DFT results

Q: What does PBE give for a neutral Se-on-S antisite (site 2 of 4) in a sheet of Hf3S4Se2 (27-atom cell)?
A: The IP is 5.9 eV.

Task: estimate the HSE06 result for a neutral Bi-on-Sb antisite (next to 1 Se and 5 Te) in Bi2Sb2SeTe5 in P1 (30-atom cell).
Answer: calculated max. energy gap near EF 0.703 eV and calculated HOMO-LUMO energy gap ΔEHL 0.703 eV

Task: estimate the PBEsol result for AsGa7P3Sb3 in No. 146.
Answer: electron band mass 0.03 m_0

Task: estimate the PBE result for the (001) surface of Mg4O7Zn3 in No. 12 (film 13.4 angstroms in thickness).
Answer: IP 5.4 eV

Q: What does rev-vdW-DF2 give for PS3Sn in No. 148?
A: The formation enthalpy is -0.4 eV per atom.

Q: What does WC give for the (11-20) surface of trigonal strontium digermanide (film 12.5 angstroms in thickness)?
A: The WF is 3.6 eV.

Task: estimate the SevenNet-0 (machine-learned potential) result for the neutral oxygen vacancy in anti-Ruddlesden-Popper Ca4OSb2 (35-atom supercell, referenced to the pure elements).
Answer: defect formation enthalpy ΔHf 5.7 eV

Task: estimate the PET-MAD-S 1.6 (machine-learned potential) result for ordered Zr0.5Ti0.5Si in No. 31.
Answer: volume per atom 16 A^3/atom

Q: What does LDA give for PTe2Ti2 in No. 166?
A: The calculated electronic band gap is 0.0 eV.
In experiments on it, the band gap is 0 eV (rhombohedral tetradymite type, metallic, no gap).

Q: What does PET-OMat-S (machine-learned potential) give for Nb2O8W in No. 65 (remark: doubtful: the cell and its end members may not have kept one structure)?
A: The ΔE_mix vs. Cmmm W3O8 and Cmmm Nb3O8 is -129.7 meV/atom.

Task: estimate the PBE+D3(BJ) result for a 2D form of ordered Hf0.5Ti0.5S2 in No. 15 (2 ML).
Answer: CBM depth below vacuum 5.6 eV

Q: What does WC give for the (010) surface of InSe (indium(II) selenide) in No. 58 (film 22.1 angstroms in thickness) (remark: doubtful: it includes the strain energy of another functional's geometry)?
A: The surface energy γ is 0.6 J/m².

Q: What does MACE-MPA-0+D3(BJ) (machine-learned potential) give for In2GaAl3N6 in P31m?
A: The volume per atom is 12 A^3/atom.

Q: What does rVV10 give for a neutral Te interstitial in NbMoTe4 in P-6m2 (24-atom cell, from the pure elements)?
A: The defect formation enthalpy ΔHf is 2.8 eV.

Q: What does PET-OMat-S (machine-learned potential) give for HfTa2W3C6 in Pm?
A: The VRH shear modulus G is 157.7 GPa, the Hill Young's modulus EH is 405.1 GPa and the max. Γ phonon freq. (computed cell) is 676.7 cm-1.

Q: What does LDA give for a 2D form of 3R-MoSSe in No. 160 (1 layer thick) (remark: doubtful)?
A: The CBM depth below vacuum is 4.5 eV.

Q: What does PW91 give for the (11-20) surface of BInNP in No. 156 (film 5.1 angstroms in thickness)?
A: The IP is 4.9 eV.

Q: What does PBEsol give for Bi2Sb2SeSTe4 in Cm?
A: The ΔE_mix vs. Cm BiSbSeTe2 and Cm BiSbSTe2 is 0.412 meV/atom.

Q: What does r²SCAN give for the (100) surface of BiCuSeO in P4/nmm (7.9 Å film) (remark: doubtful: it includes the strain energy of another functional's geometry)?
A: The surface energy γ is 0.5 J/m².

Task: estimate the MACE-MPA-0+D3(BJ) (machine-learned potential) result for neutral antisite tantalum on the molybdenum sublattice (site 2 of 2) in Mo2ReS8Ta in No. 25 (24-atom supercell, referenced to the pure elements).
Answer: defect formation enthalpy ΔHf -0.6 eV

Q: What does PET-OMAD-S (machine-learned potential) give for a neutral interstitial nitrogen atom in W2C (tungsten hemicarbide) in No. 60 (24-site supercell, μ_W at the W-rich limit)?
A: The defect formation enthalpy ΔHf is 0.7 eV.

Task: estimate the PBEsol result for In2GaAlP4 in Cm.
Answer: density ρ 4.122 g/cm3, nearest-neighbor distance averaged over all atoms 2.404 Å, lattice parameter along the a axis 13.26 Å, b lattice parameter 4.001 Å, c lattice constant 6.942 Å and conventional-cell β 99.91 deg

Q: What does HSE06@PBE give for YAlO3 (yttrium monoaluminate) in No. 167?
A: The calculated Eg^dir is 7.006 eV.

Q: What does PBEsol give for Ge2Si2TiZr in No. 22?
A: The formation enthalpy is -0.6 eV per atom.

Task: estimate the r2SCAN+rVV10 result for a 2D form of BiSbTe3 in No. 160 (2 ML).
Answer: calculated electronic band gap 0.6 eV

Task: estimate the PBEsol result for the (010) surface of TiO2 (titanium(IV) oxide) in No. 62 (film 5.6 angstroms in thickness).
Answer: CBM depth below vacuum 4.3 eV
When TiO2 (phase not stated) is measured, the electron affinity is 3.9 eV.

Q: What does HSE06@PBE give for AuGeK3Si3 in No. 31?
A: The calculated electronic band gap is 1.3 eV.

Q: What does PBEsol give for nitrogen on the oxygen site (4-fold site) in Nd2NiO4 in No. 139 (with 12.5% nitrogen)?
A: The density of states within about 0.4 eV of the Fermi energy is 1.630 states/eV per atom, the degree of spin polarisation around EF is 87.36 %, the total spin magnetic moment of the cell is 9.301 μB and the largest local magnetic moment (spin contribution) is 2.558 μB.

Task: estimate the PBEsol result for the (110) surface of CSi3 in No. 44 (film 9.7 angstroms in thickness).
Answer: calculated electronic band gap 0.0 eV

Task: estimate the LDA result for the (100) surface of As4VY in No. 31 (film 7.1 angstroms in thickness).
Answer: nearest-neighbor distance averaged over all atoms 2.511 Å, slab thickness d between the centres of the outermost atoms 6.151 Å and shortest nearest-neighbor distance 2.385 Å

Task: estimate the PBEsol result for AgGa6Hf4Zn in No. 12.
Answer: density ρ 10.86 g/cm3, nearest-neighbor distance averaged over all atoms 2.724 Å, lattice parameter along the a axis 8.925 Å, b lattice parameter 5.239 Å, c lattice constant 9.075 Å and conventional-cell β 109.8 deg

Task: estimate the HSE06 result for a (11-20)-oriented film of Al2CaSi2 (thickness ≈ 8 Å, Y substituted for the outermost Ca).
Answer: calculated electronic band gap 0.0 eV